Simulation summary

sylvite (KCl)
functional: r2SCAN+rVV10
volume: 30.3 Å³ per atom
expt.: volume 30.94 Å³/atom (diffraction)

Ti2PtNiSi4 (space group Pm), +1% biaxial strain in the (001) plane
functional: PET-OMat-S (machine-learned potential)
volume: 15.0 Å³ per atom

CsLaCl4 (space group R-3m), at 1.5 GPa
functional: SevenNet-0 (machine-learned potential)
volume: 32.5 Å³ per atom

1T-SnSe2 (space group P-3m1)
functional: PET-MAD-S 1.6+D3(BJ) (machine-learned potential)
volume: 26.1 Å³ per atom
expt.: volume 25.64 Å³/atom (diffraction)

TiSi (space group Cmmm, orthorhombic), uniaxial strain ∥ [001]: +0.5%
functional: LDA
volume: 13.8 Å³ per atom

CeGdCuO4 (space group Cmcm, orthorhombic)
functional: PBEsol
volume: 12.7 Å³ per atom

NaLiSO (space group P3m1, trigonal)
functional: PBE
volume: 17.1 Å³ per atom

GeSiO4 (space group Cmmm, orthorhombic), uniaxial strain ∥ [001]: -1%
functional: PET-OMat-S (machine-learned potential)
volume: 8.8 Å³ per atom

TaCdSe2 (space group P-6m2, hexagonal)
functional: PW91
volume: 23.9 Å³ per atom

CrVO3 (space group R3c, rhombohedral)
functional: PBEsol
volume: 9.3 Å³ per atom

Hf3NbC2N2 (space group Cm), -4.5% uniaxial strain along [001]
functional: PET-MAD-S 1.6 (machine-learned potential)
volume: 11.6 Å³ per atom

TaNbW2 (space group F-43m), at 3 GPa
functional: r2SCAN
volume: 16.6 Å³ per atom

NiCu (space group P-6m2, hexagonal), (0001) plane strained biaxially by -3%
functional: PBEsol
remark: doubtful
volume: 10.4 Å³ per atom

Y3GaN4 (space group P-43m)
functional: PBE
volume: 16.6 Å³ per atom

Ta2NbCo9 (space group P4/mmm, tetragonal), pressure: 5 GPa
functional: PBE
volume: 11.7 Å³ per atom

C15 CaPd2 (space group Fd-3m, cubic)
functional: PBEsol
volume: 18.3 Å³ per atom